Calculated properties

NaLaZr2O6 [P4/mmm] by PBEsol -> frequency of the lowest Γ-point optical mode (negative values denote imaginary frequencies) -88.74 cm-1
MgCd<sub>5</sub>Se<sub>6</sub> (magnesium cadmium selenide) [P3m1] by PET-OMAD-S+D3(BJ) (machine-learned potential) -> volume per atom 26.9 Å³ per atom
spinel ZnFe2O4 [Fd-3m], spins ferromagnetic by PBEsol (remark: doubtful) -> density of states within about 0.4 eV of the Fermi energy 1.016 states/eV per atom, maximum site-projected spin moment 3.262 μB; vs measured: ZnFe2O4 (Fd-3m): ordered moment 3 μB (single crystal, for Fe, 6 K, single-crystal neutron diffraction)
YGa<sub>2</sub>N<sub>3</sub> (yttrium gallium nitride) [P-3m1], keeping the YSc<sub>2</sub>N<sub>3</sub> lattice by PBE -> frequency of the lowest Γ-point optical mode (negative values denote imaginary frequencies) -252.2 cm-1
Ti<sub>8</sub>Al<sub>4</sub>CN<sub>3</sub> [P2/m], under biaxial strain of +3% in the (001) plane, other dimensions fixed by PBE -> average distance from each atom to its closest neighbor 2.313 Å, d<sub>min</sub>(N–first shell) 2.118 Å, largest N–ligand distance in the first coordination shell 2.122 Å
TiV<sub>2</sub>NbO<sub>8</sub> (titanium vanadium niobium oxide) [Pmmm], +0.8% axial strain in the [100] direction by SevenNet-l3i5 (machine-learned potential) -> volume per atom 11.1 Å³ per atom
Zn<sub>3</sub>MoN<sub>4</sub> (zinc molybdenum nitride) [Pm] by PET-OMAD-S (machine-learned potential) -> relative energy E<sub>rel</sub> (reference: Pmn21 ordering) 153.7 meV/atom
intermetallic CoFePtNi [Pmmm] by SevenNet-l3i5 (machine-learned potential) -> volume per atom 12.3 Å³ per atom
Al<sub>4</sub>MgZnO<sub>8</sub> (aluminum magnesium zinc oxide) [F-43m], +1% (111) biaxial strain by HSE06@PBE -> calculated direct gap E<sub>g</sub>,dir 5.921 eV
Bi<sub>7</sub>Br<sub>3</sub> (bismuth bromide) [C2/m], at 1 GPa by PBEsol -> largest Br–ligand distance in the first coordination shell 3.263 Å, relative volume variation -2.668 %
MoSSe, atomically thin sheet, +3% in-plane biaxial strain by rSCAN -> hole eff. mass (directional harmonic avg.) 1.805 m_0, total energy per atom referenced to zero strain 25.26 meV/atom, mean in-plane 2D stress (positive = tensile) 4.257 N/m
TiZr2TaSi4 [Pmm2], +2.4% uniaxial strain along [010] by LAK -> calculated band gap 0.00 eV
WHf<sub>3</sub>S<sub>4</sub>Te<sub>4</sub> [P3m1], keeping the WMo<sub>3</sub>S<sub>4</sub>Te<sub>4</sub> lattice by rVV10 -> average distance from each atom to its closest neighbor 2.713 Å, avg. NN distance at the Hf site (6 neighbors) 2.793 Å
SrPbCl<sub>4</sub> (strontium lead chloride) [P4/nmm] by HSE06@PBE -> calculated band gap 4.36 eV
Cd<sub>5</sub>S<sub>2</sub>Se<sub>2</sub>Te [I-4m2] by PBEsol -> calculated band gap 0.42 eV
rubidium hexafluoronickelate(IV) (Rb<sub>2</sub>NiF<sub>6</sub>) [Fm-3m], under biaxial strain of +3% in the (001) plane, other dimensions fixed by PET-OMat-S+D3(BJ) (machine-learned potential) -> total energy per atom referenced to zero strain 4.161 meV/atom, mean in-plane stress σ<sub>∥</sub> (positive = tensile) 1.232 GPa
GeSiP<sub>2</sub>O [Cc] by B3LYP -> calculated band gap 2.38 eV
In<sub>2</sub>SbCl, atomically thin sheet by PBEsol (remark: doubtful) -> CBM depth below vacuum 3.90 eV
Pt3Zn [Pm-3m], on the lattice of Ag3Zn by AM05 -> density of states within about 0.2 eV of the Fermi energy 0.987 states/eV per atom, average v<sub>F</sub> 4.009 10⁵ m/s
intermetallic MnFeCo<sub>2</sub>Ni<sub>4</sub> [C2/m] by PBE -> density of states within about 0.2 eV of the Fermi energy 1.010 states/eV per atom, electron spin polarization in an energy window around E<sub>F</sub> -12.68 %, maximum site-projected spin moment 2.799 μB
intermetallic MgTi [R-3m], keeping the MgHf lattice by PET-OMat-S (machine-learned potential) (remark: without LO-TO splitting) -> top zone-centre optical mode 179 cm-1
Li2TaSbO6 [R3], -1.2% biaxial strain in the (11-20) plane by PBEsol -> calculated direct gap E<sub>g</sub>,dir 3.531 eV
GeSi<sub>2</sub>O<sub>6</sub> [C222], +3% (001) biaxial strain by HSE06@PBE -> calculated band gap 6.41 eV
intermetallic FeCoNi [I4mm], at 4 GPa by PBE -> relative volume variation -1.996 %